| compound | space group | case | functional | calculated direct band gap [eV] | experimental value |
|---|---|---|---|---|---|
| gamma-tin(IV) nitride | - | - | HSEsol | 1.91 | band gap 1.55 eV (γ, spinel) |
| orthorhombic NaIn(TeO3)2 | #61 | - | revPBE | 2.94 | - |
| alpha-germanium(II) sulfide | - | geometry optimized at the r²SCAN+rVV10 level | G₀W₀@r2SCAN | 1.84 | smallest direct gap 1.6 eV (single crystal, room-temperature absorption) |
| NiTa2O6 | P42/mnm | on the r2SCAN+U structure | G₀W₀@r2SCAN+U | 4.52 | - |